| Crystal | Space group | System | Theory | Volume [Å³ per atom] | observed |
|---|---|---|---|---|---|
| KPtGe | #198 | - | DFT-r2SCAN | 25.6 | - |
| Mg2MnPI3 | Pmm2 | - | DFT-r2SCAN | 33.4 | - |
| AlPO4 | I-4 | - | DFT-r2SCAN | 19.9 | AlPO4 (P3121): volume = 12.89 Å³/atom (diffraction) |
| LuBi(BO3)2 | #2 | - | DFT-r2SCAN | 11.8 | - |
| CaCd2AsP | #10 | - | HSEsol | 22.6 | - |
| Ti6RhIr | #10 | NM calculation | DFT-PBE | 15.8 | - |
| NiCrF6 | #225 | - | DFT-r2SCAN | 13.7 | - |
| Cd2CoO4 | Fd-3m | - | r²SCAN+U | 12.7 | - |